Computed values

Compound	Symmetry	Functional	Volume [Å³ per atom]	expt.
Ti₃HfSe₈	P3̄m1	LDA	20.7	-
TaTiScO₆	P4₂nm	r2SCAN	11.4	-
Zn₃HgTe₄	Pmm2	vdW-DF3-opt1	29.8	-
In₈Pt₃PdZr₄	I4/mmm	PBEsol	19.3	-
FeOsBaO₆	P312	r2SCAN	14.2	-
NbSe₂Cl₂	P1̄	r2SCAN+D3(BJ)	23.7	volume = 23.68 Å³/atom (diffraction)
Pt₂Te	P6₃/mmc	r2SCAN	19.6	-
Pt₃Yb	Pm3̄m	OFR2	16.0	volume = 16.48 Å³/atom (diffraction)
BiCaBS₄	C2/m	r2SCAN+D3(BJ)	23.0	-
Al₂Ga₅Zn₄	C2/m	PET-OMat-S (machine-learned potential)	17.6	-
CrCu₂S₄	I4̄2m	r2SCAN+rVV10	19.3	-
HfVSn2O8	Immm	SevenNet-0 (machine-learned potential)	12.1	-
AlPd₈	I4/mmm	EAM (force field)	14.9	-
BiSr₄Br₅	C2/m	PBEsol	37.7	-
PtSn₃S₈	R3̄m	HSE06+D3	22.7	-
wolframite-type VInO₄	P2/c	HSE06	10.9	VInO4 (Cmcm): volume = 13.53 Å³/atom (diffraction)
NbMoAs₃	C2/m	MACE-MPA-0 (machine-learned potential)	18.3	-
V₂Ta₃S₈	C2/m	PET-OMat-S (machine-learned potential)	18.1	-
NaCaClBr2	Cmcm	r2SCAN	27.8	-
Ti₂Zr₂Ca₂SrBaO₁₂	R3m	SevenNet-l3i5 (machine-learned potential)	13.6	-
HfSc₂Ge₂	P4/mbm	r2SCAN	19.7	-
Pd₃Co₅	R3m	r2SCAN	12.6	-
FeSc₅	P1̄	BEEF-vdW	21.4	-
HgCd₄Te₂Se₃	Cm	PET-OMAD-S+D3(BJ) (machine-learned potential)	29.6	-
Ba₄N₂BrI	C2/m	SevenNet-0 (machine-learned potential)	31.4	-
HfTi2Pt2NiAl3	Amm2	PET-OMat-S (machine-learned potential)	15.9	-
Ni₃Co₃W₂	R32	MACE-MPA-0 (machine-learned potential)	12.1	-
CaCoSb2	P4/nmm	r2SCAN	23.5	-
RbCsH₂Cl₄	I422	HSE06	29.3	-
GaAlCu₆Zr₄	Fmm2	PBEsol	15.2	-
NiRu₄Y₅	P4/mmm	MACE-MPA-0 (machine-learned potential)	19.9	-
Sn₂InAu₈	C2/m	PBEsol	18.6	-